DFT results

Task: estimate the DFT (r2SCAN) result for RuAsP (Pmn2_1).
Answer: shear modulus (Hill average) 133.6 GPa, Young's modulus (Hill average) 321.5 GPa, Poisson's ratio (Hill average) 0.203, longitudinal speed of sound in a polycrystal 7.009 km/s and transverse speed of sound in a polycrystal 4.278 km/s

Q: What does DFT (r2SCAN) give for InAl2N3 (P-3m1)?
A: The shear modulus (Hill average) is 160.8 GPa, the Young's modulus (Hill average) is 394.2 GPa, the elastic constant C11 is 484.5 GPa, the elastic constant C12 is 141.3 GPa and the elastic constant C13 is 83.60 GPa.

Task: estimate the DFT (LDA) result for AlBP2 (Pm).
Answer: theoretical band gap 0.54 eV

Task: estimate the DFT (r2SCAN) result for Co (Fm-3m).
Answer: density of states within about 0.2 eV of the Fermi level 0.652 states/eV per atom, mean Fermi velocity 5.374 10⁵ m/s, spin polarisation near the Fermi level -61.34 %, shear modulus (Hill average) 104.3 GPa, Young's modulus (Hill average) 267.9 GPa and elastic constant C11 279.3 GPa
In the lab, it shows a Young's modulus of 199.7 GPa (β (fcc), 298 K) and a C11 of 225 GPa (298 K). In the lab, Co (P63/mmc) shows a shear modulus of 75 GPa.